Calculated properties

We ran r2SCAN0 on WOCl₄ (I4) and found that its cell volume per atom is 25.6 Å³/atom. Measurements on it find a volume of 23.94 Å³/atom (diffraction).
We ran B3LYP on Pb₇O₄(BO₃)Br₃ (C2/c) (remark: it relaxed far from the starting structure) and found that its cell volume per atom is 24.2 Å³/atom. Experimentally, Pb7O4(BO3)Br3 (C2/c) has a volume of 21.17 Å³/atom (293 K, diffraction).
We ran r2SCAN on L12 ErPt₃ and found that its cell volume per atom is 16.8 Å³/atom. Measurements on it find a volume of 16.63 Å³/atom (diffraction).
We ran BLYP on PrAlO₃ (R3̄c) and found that its cell volume per atom is 11.3 Å³/atom. When it is measured, the volume is 10.78 Å³/atom (diffraction).
We ran PBEsol on AlB2-type LuB2 (P6/mmm) and found that its cell volume per atom is 10.9 Å³/atom. Measurements on it find a volume of 11.26 Å³/atom (diffraction).
When rhombohedral V₂O₃ is calculated with HSE06, the cell volume per atom is 10.1 Å³/atom. As measured, it has a volume of 9.91 Å³/atom (diffraction).
When CsCeCdSe₃ (Cmcm) is calculated with HSE06, the cell volume per atom is 34.5 Å³/atom. In experiments on it, the volume is 32.91 Å³/atom (153 K, diffraction).
When MgBr₂ (P3̄m1) is calculated with r2SCAN+D3, the cell volume per atom is 26.5 Å³/atom.
We ran r2SCAN on half-Heusler MnNiSb and found that its cell volume per atom is 17.1 Å³/atom. As measured, MnNiSb (F-43m) has a volume of 17.35 Å³/atom (diffraction).
We ran vdW-DF3-opt2 on Co2Al5 (P63/mmc) and found that its cell volume per atom is 13.6 Å³/atom. When Co2Al5 (P63/mmc) is measured, the volume is 13.67 Å³/atom (diffraction).
When Tl₂TeI₆ (P2₁/c) is calculated with r2SCAN-L, the cell volume per atom is 42.5 Å³/atom. Experimentally, it has a volume of 40.12 Å³/atom (diffraction).
We ran B3LYP on Bi₄GeTe₇ (P3̄m1) (remark: it relaxed far from the starting structure) and found that its cell volume per atom is 51.3 Å³/atom.